perovskite NaOsO3: calculated and measured properties

Bulk modulus: calculated: DFT (LDA) 170 GPa; DFT-PBEsol 152.6 GPa; PBE0 171 GPa; MACE-MPA-0 (machine-learned potential) 146.4 GPa; DFT-HSE06 171 GPa; DFT-r2SCAN 167 GPa; r2SCAN, Reuss's bound at 300 K 161 GPa; rev-vdW-DF2 159 GPa; DFT-PBE 153 GPa; r2SCANh 173 GPa; optB86b-vdW 160 GPa; r2SCAN+D3 171 GPa; MS2 166 GPa; optB88-vdW 158 GPa | measured: 152 GPa (orthorhombic perovskite, synchrotron XRD compression to 41 GPa)
Néel temperature: calculated: r2SCAN linear response, Monte Carlo 684 K; DFT-r2SCAN 686 K | measured: 410 K (GdFeO3 type perovskite, coincides with metal-insulator transition)
Debye temperature: calculated: MACE-MPA-0 (machine-learned potential) 444 K; DFT-r2SCAN 525 K; DFT-PBEsol 502.8 K | measured: 462.4 K (powder, calorimetric, relaxation calorimetry); 462 K (from the low-temperature heat capacity, on a compressed powder)
Band gap: calculated: TM 0.00 eV; DFT-HSE06 1.69 eV; LAK 1.05 eV; TASK 0.00 eV; vdW-DF2 0.17 eV; DFT-PBEsol 0.00 eV; PBE0 2.49 eV; DFT-r2SCAN 0.59 eV; DFT (LDA) 0.00 eV; optB88-vdW 0.08 eV; DFT-PBE 0.13 eV; SCAN 0.66 eV; PBE+D3 0.11 eV; r2SCAN0 2.90 eV | measured: 0.1 eV (extrapolated to 0 K, by optical conductivity)